formula	space group	case	experimental value	theory	remark	result
PNO	Cc	O-site F (F$_{O}$), sublattice concentration 1/12	-	r2SCAN+D3(BJ)	-	net spin moment of the cell 1 μB; largest spin moment on one atom 0.161 μB
zirconium indium carbide Zr$_6$InC	R$\bar{3}$	(11$\bar{2}$0) surface, 4.3 Å slab	-	r2SCAN+SOC	doubtful: it includes the strain energy of another functional's geometry	surface energy 1.70 J/m²
barium gold oxide BaAu$_2$O$_2$	I4$_1$/amd	neutral vacancy on the Au sublattice (V$_{Au}$), calculated in a cell of 30 atoms	-	r2SCAN	-	calculated widest gap near the Fermi level 2.442 eV; calculated gap between filled and empty levels 0.000 eV
ilmenite-type zinc metastannate	-	Zn-site vanadium, with 12.5% vanadium	undoped ZnSnO3 (R-3): optical gap 3.7 eV (at an unstated temperature, by optical absorption)	HSE06	doubtful: the moment doesn't fit the electron count, so bands are partly filled on this k-mesh	calculated widest gap near the Fermi level 2.608 eV; calculated gap between filled and empty levels 0.000 eV; net spin moment of the cell 2.75 μB; largest spin moment on one atom 2.481 μB